We ran PET-OMAD-S (machine-learned potential) on ScAlN2 (space group P4/nmm) (at 3 GPa) and found that its lowest optical phonon frequency at Γ (imaginary shown as negative) is 186.7 cm-1.
We ran MACE-MPA-0 (machine-learned potential) on AgLiB₂Te₄ (space group #82) (remark: doubtful: it relaxed to a cell whose proportions differ from the given one's by over 8%) and found that its G_VRH is 4.45 GPa, its modulus of elasticity (Hill average) is 12.82 GPa, its elastic stiffness constant C11 is 43.66 GPa, its elastic stiffness constant C12 is 26.13 GPa, its elastic stiffness constant C13 is 34.39 GPa and its elastic stiffness constant C33 is 38.00 GPa.
We ran CAM-B3LYP on Zn₂Ge₂P₂SbAs (space group #1) and found that its G_VRH is 50.37 GPa, its modulus of elasticity (Hill average) is 122.8 GPa, its highest zone-center phonon frequency of the computed cell is 385.0 cm-1, its energy of mixing ΔE_mix (reference states: ZnGePAs and ZnGePSb, both in space group Cc) is 11.96 meV/atom, its VRH Poisson's ratio is 0.218 and its polycrystalline longitudinal sound velocity is 5.349 km/s.
When Zn₂Be₂S₃Te (space group #38) (at p = 4 GPa) is calculated with r²SCAN, the lowest optical phonon frequency at Γ (imaginary shown as negative) is 76.10 cm-1, the mean electronic dielectric constant ε∞ is 5.882 and the orientationally averaged refractive index in the long-wavelength limit is 2.425.
When BeCd3HgTe5 (space group P1) is calculated with r²SCAN, the harmonic average of the effective mass of holes over crystal directions is 0.214 mₑ, the highest zone-center phonon frequency of the computed cell is 403.7 cm-1 and the energy of mixing ΔE_mix (reference states: BeCd₄Te₅ and BeHg₄Te₅, both in space group I4̄) is 1.424 meV/atom.
We ran PBEsol+DMFT on TiSiC₂ (space group #160) and found that its largest persistent d-electron local moment in the paramagnet is 0.036 Bohr magnetons and its maximum instantaneous local moment of a d shell is 1.463 Bohr magnetons.
When B2 ZnZr is calculated with r²SCAN, the lattice parameter a is 3.323 Å, the mass density is 7.087 g/cm3 and the average distance from each atom to its closest neighbor is 2.878 Å. In experiments on it, a = 3.336 Å (diffraction).
We ran LAK on tetragonal rutile SnO₂ (+1.6% uniaxial deformation along [110], cell otherwise fixed) and found that its calculated Eg^dir is 1.760 eV. Measurements on unstrained SnO2 (rutile, P42/mnm) find a band gap of 3.7 eV (0 K).